Calculated properties

At the DFT (LDA) level, the copper silicide Cu5Si in Cmmm, No. 65 shows a density of states within about 0.2 eV of the Fermi level of 0.307 states/eV per atom.

According to DFT-PBEsol, RhNiCu2 intermetallic in Pmm2, No. 25 has a density of states within about 0.4 eV of the Fermi level of 1.159 states/eV per atom, a spin polarisation near the Fermi level of -13.20 %, a highest zone-centre vibration of the computed cell of 281.4 cm⁻¹ and a largest spin moment on one atom of 0.357 μB.

According to DFT-HSE06, MAX-phase Ta2GaC ((0001) biaxial strain, ε = -1.2%) has a volume of 14.0 Å³ per atom.

At the r²SCAN+SOC level, the scandium indium yttrium nitride Sc3InY2N6 in P3m1, No. 156 shows an electron effective mass of 0.37 electron masses.

At the PET-OMat-S (machine-learned potential) level, SrAl2TiO6 in R-3 shows an elastic constant C44 of 28.78 GPa, a Poisson's ratio (Hill average) of 0.280, a longitudinal speed of sound in a polycrystal of 7.264 km/s, a transverse speed of sound in a polycrystal of 4.014 km/s and an elastic Debye temperature of 567.6 K.

According to QSGW, InGa3PAs3 in Pmm2, No. 25 has a theoretical band gap of 1.62 eV.

According to MACE-MPA-0 (machine-learned potential), Zr4CoPd intermetallic in P4/mmm, No. 123 has a lowest optical phonon at the zone centre (negative if imaginary) of 70.37 cm⁻¹.

According to N12, MgHg5SSe5 in Cm, No. 8 has a volume of 26.6 Å³ per atom.

According to MACE-MPA-0 (machine-learned potential), MgGeZn2S4 in Pmm2, No. 25 has a shear modulus (Hill average) of 12.50 GPa, a Young's modulus (Hill average) of 33.52 GPa, a highest zone-centre vibration of the computed cell of 351.7 cm⁻¹, a Poisson's ratio (Hill average) of 0.340, a longitudinal speed of sound in a polycrystal of 4.207 km/s and a transverse speed of sound in a polycrystal of 2.069 km/s.

According to MACE-MPA-0 (machine-learned potential), the magnesium calcium sulfide MgCaS2 in R-3m, No. 166 has a formation energy of -1.78 eV per atom.

At the mBJ level, Cu2GeSSe2 in Cmc21 (remark: doubtful) shows a hole mass (harmonic mean over directions) of 0.988 m_e.

At the HSE06+D3(BJ) level, SbS2 in C2, No. 5 shows a theoretical band gap of 1.56 eV.

According to PET-OMat-S (machine-learned potential), CaZn3Al in I4mm has a bulk modulus of 53 GPa.

According to DFT-HSE06, the scandium zinc gallium oxide ScZn3GaO6 in R3m, No. 160 has a volume of 11.5 Å³ per atom.

At the DFT-r2SCAN level, LaHfNbO6 in P-31c shows a lattice constant a of 5.393 Å, a lattice constant c of 10.23 Å, a density of 6.526 g/cm³ and a mean distance to the nearest neighbour of 2.055 Å.

At the vdW-DF2 level, Mg3Hf2TiIr3Ga3 in Imm2, No. 44 ((001) biaxial strain, ε = +1.2%) shows a theoretical band gap of 0.70 eV.

At the PET-OMat-S (machine-learned potential) level, the silver bismuth sulfide AgBi3S6 in P-1, No. 2 (uniaxially strained by +0.8% along [010]) shows a lowest optical phonon at the zone centre (negative if imaginary) of 29.15 cm⁻¹.

At the DFT-HSE06 level, Cs3KAu2AsP in Pm shows a theoretical smallest direct gap of 1.467 eV.

At the DFT-r2SCAN level, the copper zinc tin sulfide Cu2ZnSnS4 in I-4, No. 82 (ε = +3% along [001], all other strain components zero) (remark: without LO-TO splitting) shows a highest zone-center phonon of 331 cm⁻¹. Experiment gives unstrained Cu2ZnSnS4 (I-4) a highest zone-centre phonon of 352 cm⁻¹ (single crystal, polarised Raman scattering).

According to DFT (LDA), Pb3SnS4 in Amm2 has a volume of 24.2 Å³ per atom.

At the r²SCAN+SOC level, GaAl3N2As2 in P3m1 (on the lattice of GaAl3N2P2) shows a density of states within about 0.2 eV of the Fermi level of 0.065 states/eV per atom.

According to mBEEF, SrCaAg2Zn2Si4 in C222 has a volume of 19.2 Å³ per atom.

At the DFT-PBEsol level, Nb2CoAl8 intermetallic in P4/mmm, No. 123 shows a phonon-limited resistivity at 300 K of 37.9 μΩ cm.

At the HSE06+D3 level, B2BrI5 in Pm, No. 6 (6 GPa) shows a theoretical band gap of 2.74 eV.